Computed values

| Formula | Symmetry | Functional | Mean atomic volume [Å³/atom] | expt. |
|---|---|---|---|---|
| Na2Sn3 | P2_1/m | DFT-r2SCAN | 32.2 | - |
| K2PtH4 | P4/mmm | DFT-r2SCAN | 17.9 | - |
| KZr2AsTe2 | P6_3/mmc | DFT-r2SCAN | 27.3 | - |
| Si2C8PO4(PO4) | P3 | r²SCAN+rVV10 | 13.9 | - |
| AcMnSi | I4_1md | DFT-r2SCAN | 25.4 | - |
| YTl3 | P63/mmc | DFT-r2SCAN | 26.7 | YTl3 (Pm-3m): volume = 25.63 Å³/atom (diffraction) |
| SrPdF4 | I4/mcm | DFT-PBE | 15.8 | - |
| La3CoAl | R3 | DFT-r2SCAN | 28.3 | - |
| CoBrCl | Cc | DFT-r2SCAN | 28.0 | - |
| W3S14 | Cm | r²SCAN+rVV10 | 23.1 | - |
| Sr2YS3 | Immm | r²SCAN+rVV10 | 24.6 | - |
| GdTe | P-6m2 | DFT-r2SCAN | 30.5 | - |